Simulation summary

Within HSE06, half-Heusler TiPtGe (F-43m) (+1.2% biaxial strain in the (110) plane) is found to have a volume of 18 Å³ per atom.
Within HSE06, trigonal Nb10Ge7 (P-31m) is found to have a volume of 17 Å³ per atom.
As measured, Cs2PuCl6 (P-3m1) has a volume of 32.26 Å³/atom (diffraction). Within HSE06, trigonal Cs2PuCl6 (P-3m1) is found to have a volume of 34 Å³ per atom.
rhombohedral Al7Sb5As2 (R3m) (at 4.5 GPa) was studied in PBEsol, where its volume equals 26 Å³ per atom.
tetragonal PbGeAs2 (I-42d) was studied in PBEsol, where its volume equals 25 Å³ per atom.
Experimentally, unstrained GaS (P63/mmc) has a volume of 21.57 Å³/atom (diffraction). beta-GaS (P63/mmc) (-1.5% uniaxial strain along [11-20]) was studied in HSE06+D3, where its volume equals 22 Å³ per atom.
Co6NiTa2V2 (P3m1) was studied in MACE-MPA-0 (machine-learned potential), where its volume equals 13 Å³ per atom.
hexagonal Zr2SiC (P63/mmc) was studied in PET-OMat-S (machine-learned potential), where its volume equals 16 Å³ per atom.
Within LDA, tetragonal Fe4CoPd2Ni (I4/mmm) is found to have a volume of 12 Å³ per atom.
LiScNiSi (F-43m) was studied in PBEsol, where its volume equals 13 Å³ per atom.
orthorhombic Pt5NiGe3 (Amm2) (at 9 GPa) was studied in r²SCAN, where its volume equals 14 Å³ per atom.
orthorhombic Ga2NP (Pmn21) was studied in PBEsol, where its volume equals 15 Å³ per atom.
MgHgCd2Te4 (R3m) was studied in MACE-MPA-0+D3(BJ) (machine-learned potential), where its volume equals 35 Å³ per atom.
tetragonal ScAuAg (P4/mmm) was studied in LAK, where its volume equals 20 Å³ per atom.
monoclinic TiRh2Al5 (Cm) was studied in r2SCAN+D3(BJ), where its volume equals 15 Å³ per atom.
orthorhombic ordered Mg0.25Cd0.75S0.75Se0.25 (Pmmm) (+0.75% biaxial strain in the (100) plane) was studied in optB88-vdW, where its volume equals 21 Å³ per atom.